Calculated properties

Experiment gives Hf3TaFe8 (alloy, P63/mmc) a bulk modulus of 247 GPa (synchrotron X-ray diffraction to 10 GPa). Hf3TaFe8 (R3m) was studied in DFT-r2SCAN, where its shear modulus equals 102 GPa, its E equals 254 GPa, its Poisson's ratio equals 0.24, its mass density equals 11.3 g cm⁻³, its bulk modulus −V(∂P/∂V) equals 165 GPa and its universal anisotropy equals 0.09.

Ti4PN2S (P-6m2) was studied in DFT-r2SCAN, where its (ρλ)_max (worst transport axis) equals 16.0 ×10⁻¹⁶ Ω m².

Within DFT-r2SCAN, La12Fe2In3 (I4/mmm) is found to have an enthalpy of formation of -0.21 eV per atom.

GaGeAt (Cmcm) was studied in DFT-HSE06, where its computed Eg equals 0.37 eV.

Within DFT-r2SCAN, KPb (I41/acd) is found to have a Pugh ratio (K/G) of 1.59, a longitudinal elastic wave velocity (vl) of 2.16 km/s, a shear-wave speed cs of 1.26 km/s, an average speed of sound of 1.40 km/s, a Debye temperature (ΘD) of 122 K and a minimum lattice contribution to the thermal conductivity of 0.22 W/m·K.

Within DFT-r2SCAN, Hf3Zr3FeAl2 (P-62m) is found to have a Hf 5d projected DOS at the Fermi level (states/eV per Hf atom) of 1.18, a Zr 4d projected DOS at the Fermi level (states/eV per Zr atom) of 0.79, a Fe 3d projected DOS at the Fermi level (states/eV per Fe atom) of 0.70 and an Al 3p projected DOS at the Fermi level (states/eV per Al atom) of 0.32.

V3Ru3Ir2 (Pmmm) was studied in DFT-r2SCAN, where its C11 equals 397 GPa, its C12 equals 258 GPa, its C13 equals 222 GPa, its C22 equals 400 GPa, its C23 equals 227 GPa and its C33 equals 415 GPa.

Within DFT-r2SCAN, CaPtAs (I41md) is found to have an enthalpy of formation of -1.15 eV per atom.

Within DFT-r2SCAN, hollandite KIr4O8 (C2/m) is found to have a (ρλ)_max (worst transport axis) of 302 ×10⁻¹⁶ Ω m².

BaCaTiF7 (P21/c) was studied in r2SCAN+U, where its net magnetic moment μ equals 0.10 μB/atom.

Within DFT-r2SCAN, Rh6Cu5Sb (Cmmm) is found to have a DOS at EF of 1.04 per eV per atom.

Within DFT-r2SCAN, SmRe4Si2 (P42/mnm) is found to have a samarium 5d occupation number per atom of 2.4, a band center ε_5d − EF of occupied Sm states of -2.87 eV, a rhenium 5d occupation number per atom of 6.0, a band center ε_5d − EF of occupied Re states of -2.99 eV, a silicon 3p occupation number per atom of 2.9 and a band center ε_3p − EF of occupied Si states of -3.98 eV.

Within DFT-r2SCAN, Au5AlSn4 (P-1) is found to have a gold 5d occupation number per atom of 9.6, a band center ε_5d − EF of occupied Au states of -5.05 eV, an aluminum 3p occupation number per atom of 2.1, a band center ε_3p − EF of occupied Al states of -4.17 eV, a tin 5s occupation number per atom of 1.7 and a band center ε_5s − EF of occupied Sn states of -6.97 eV.

Within DFT-r2SCAN, ordered Cu2In0.5Ga0.5 (C2/m) is found to have an ωp of 7.09 eV, a root mean square (RMS) electron velocity on the Fermi surface of 9.83 ×10⁵ m/s, a ρλ of 10.1 ×10⁻¹⁶ Ω m², a smallest principal plasma frequency of 5.96 eV, a maximum plasma frequency of 7.62 eV and a ρ0λ along the best axis of 9.01 ×10⁻¹⁶ Ω m².

Within DFT-r2SCAN, BaNi6Ga4 (P-6m2) is found to have a (ρλ)_max (worst transport axis) of 18.4 ×10⁻¹⁶ Ω m².

Ba2Mg15Al2 (R-3m) was studied in DFT-r2SCAN, where its barium 5p occupation number per atom equals 6.0, its band center ε_5p − EF of occupied Ba states equals -13.74 eV, its aluminum 3p occupation number per atom equals 3.3 and its band center ε_3p − EF of occupied Al states equals -2.30 eV.

Ca4RhCu (C2/c) was studied in DFT-r2SCAN, where its average Bader volume of Ca equals 19.1 Å^3, its average Bader volume of Rh equals 41.6 Å^3 and its average Bader volume of Cu equals 50.3 Å^3.

Mg7SiN6 (Ibam) was studied in DFT-r2SCAN, where its C11 equals 314 GPa, its C12 equals 39.6 GPa, its C13 equals 78.7 GPa, its C22 equals 299 GPa, its C23 equals 86.9 GPa and its C33 equals 171 GPa.

LiAcMgSe3 (P21/m) was studied in DFT-r2SCAN, where its effective mass of electrons equals 0.59 m_e.

LaIrH6 (R-3m) was studied in DFT-r2SCAN, where its distance to the convex hull equals 102 meV per atom, its atomization energy per atom equals 3.64 eV per atom, its mass density equals 7.22 g cm⁻³ and its SOC-corrected formation energy equals -0.510 eV per atom.

AgAu7Ga2Sb2 (I4/mmm) was studied in DFT-r2SCAN, where its ε2^inter(3 eV) equals 6.3 and its ε2^inter(5 eV) equals 4.3.

Within DFT-r2SCAN, SrCa8Ir2 (C2/m) is found to have an ε2^inter(3 eV) of 4.9 and an ε2^inter(5 eV) of 2.5.

Within DFT-r2SCAN, Y3O2(SeO3)2Cl (Pnma) is found to have an oxygen 2p occupation number per atom of 4.9 and an occupied O 2p band center relative to the valence band maximum of -2.26 eV.

La7Br12Cl (R-3) was studied in DFT-r2SCAN, where its bandgap (r2SCAN, SOC not included) equals 0.18 eV.